First-principles data

Task: estimate the DFT (r2SCAN) result for the point defect Se_P in Pd5LaP in P4/mmm, no. 123 (1 of 4 replaced).
Answer: substitution energy 1.01 eV

Q: What does MS-PBEl give for a neutral Se vacancy (site 3 of 3) in Nb2W2S5Se3 in Cm (24-atom cell, from the pure elements) (remark: doubtful: it includes the strain energy of another functional's geometry)?
A: The defect formation energy is 3.07 eV.

Experiment gives ZnSiP2 (I-42d) a band gap of 2.07 eV (experimental pseudodirect gap quoted from Landolt-Börnstein).
Q: What does SCAN give for chalcopyrite ZnSiP2 in I-42d?
A: The computed widest gap near the Fermi level is 1.554 eV and the computed gap between filled and empty levels is 1.554 eV.

Q: What does hybrid DFT (HSE06) give for Zn substituting for In in Ba4In2O in I41/amd (1 in 8)?
A: The substitution energy is 1.14 eV.

Measurements on YSeO3F (P21/c) find a = 6.577, b = 6.897, c = 7.173 Å (on the paper's own axes).
Q: What does hybrid DFT (HSE06) give for YSeO3F in P21/c, no. 14?
A: The lattice constant a is 6.584 Å, the lattice constant b is 6.958 Å, the lattice constant c is 7.224 Å and the β of the conventional cell is 98.54 °.

Q: What does optPBE-vdW give for HgGa4Sb4Te in R3m (remark: doubtful: it includes the strain energy of another functional's geometry)?
A: The energy of formation is -0.12 eV/atom.

Task: estimate the MGGAC result for the (10-10) facet of AlNiTh in P-62m, no. 189 (12.0-Å-thick slab).
Answer: density of states within about 0.2 eV of the Fermi level 0.625 states/eV per atom

Q: What does DFT (r2SCAN) give for the point defect Sn_Al (next to 12 Al) in Al5Cu2 in R-3m, no. 166 (1 of 35 replaced)?
A: The lattice constant a is 2.799 Å, the lattice constant c is 45.43 Å, the mean distance from the doped site to its 12 nearest neighbours is 2.893 Å and the change in volume per atom is 1.451 %.

Task: estimate the DFT-PBEsol result for a slab model of the (001) surface of Sn2RuY (slab thickness of about 11 Å, indexed in the ordered cell, Sn atoms nearest the surface replaced with In).
Answer: computed band gap 0.00 eV

Task: estimate the hybrid DFT (HSE06) result for the point defect Zr_Ta in Al5Ir4Ta in P4/mmm, no. 123 (1 of 4 replaced).
Answer: density of states within about 0.4 eV of the Fermi level 0.169 states/eV per atom

Task: estimate the hybrid DFT (HSE06) result for the point defect C_N (next to 1 Ge and 3 Si) in ZrGe2Si3N8 in Imm2, no. 44 (1 of 16 replaced) (remark: doubtful: it includes the strain energy of another functional's geometry).
Answer: substitution energy 3.59 eV

Task: estimate the DFT (LDA) result for a neutral Zn vacancy in Cd2ZnS2Te in Cm (36-atom cell).
Answer: net spin moment of the cell 0.000 μB and largest spin moment on one atom 0.000 μB